| compound | symmetry | case | functional | remark | result | experimental value |
|---|---|---|---|---|---|---|
| SrCd2Bi2 | P-3m1 | - | DFT-LDA | - | formation energy -0.39 eV/atom | - |
| Mg₃NAs | Pm-3m | in the unit cell of Mg₃NSb | DFT (PBEsol) | - | computed VBM–CBM gap 0.82 eV | - |
| CdCa₂As₂ | Cmc2₁ | - | hybrid DFT (HSE06) | - | computed VBM–CBM gap 1.59 eV | band gap 1.0 eV (UV/vis absorption) |
| Sc2Co3Ir3B4 | Cmmm | - | DFT (r2SCAN) | - | volume 11.6 Å³/atom | - |
| ordered Na₀.₅Li₀.₅BeBi | P-3m1 | - | optB86b-vdW | - | hole effective mass m_h* harmonically averaged over directions 0.135 m_e | - |
| AlGa₂Zr | I-4m2 | - | SevenNet-l3i5 (machine-learned potential) | - | lowest Γ-point phonon frequency excluding acoustic modes (imaginary reported as negative) 85.23 cm⁻¹ | - |
| W₃VSe₇Te | P3m1 | - | r²SCAN+D3(BJ) | - | net spin moment 0.08 Bohr magnetons per atom | - |
| ordered Mg₀.₂₅Zn₁.₇₅Si | P-43m | - | DFT (PBEsol) | doubtful | DOS near E_F (about ±0.4 eV) 0.238 states/eV per atom | - |
| AlNiHf₄ | I422 | - | hybrid DFT (HSE06) | without LO-TO splitting | maximum zone-center phonon frequency (no LO-TO splitting) 341 cm⁻¹ | - |
| TlCaSeBr | R3m | - | rVV10 | - | formation energy -1.55 eV/atom | - |
| InCdLi₂ | F-43m | - | DFT (r2SCAN) | - | DOS near E_F (about ±0.2 eV) 0.249 states/eV per atom; average band velocity magnitude at E_F 11.26 10⁵ m/s; unscreened plasma energy averaged over polarisation directions 6.751 eV; ρ_0λ averaged over transport directions 12.67 10⁻¹⁶ Ω m² | - |
| ordered Y₂Si₁.₅Ge₀.₅O₇ | Pm | - | MACE-MPA-0 (machine-learned potential) | - | formation energy -3.22 eV/atom | - |
| La2Se3 | R-3c | - | DFT (r2SCAN) | - | static k value 16.0 | - |
| ordered Mg₀.₅Cd₀.₅GeAs₂ | I-4 | P = 1 GPa | hybrid DFT (HSE06) | - | lowest Γ-point phonon frequency excluding acoustic modes (imaginary reported as negative) 58.32 cm⁻¹ | - |
| ordered Sn₀.₂₅Si₀.₇₅ | Pmmn | (010) in-plane biaxial strain of -2.25%, no out-of-plane cell relaxation | evGW0@r²SCAN | - | computed minimum direct band gap 0.764 eV | - |
| LiScS₂ | R-3m | - | DFT (r2SCAN) | - | lowest Γ-point phonon frequency excluding acoustic modes (imaginary reported as negative) -137.3 cm⁻¹; mean clamped-ion dielectric constant 4.829; orientationally averaged refractive index in the long-wavelength limit 2.197; refractive index difference n_e − n_o -0.462 | - |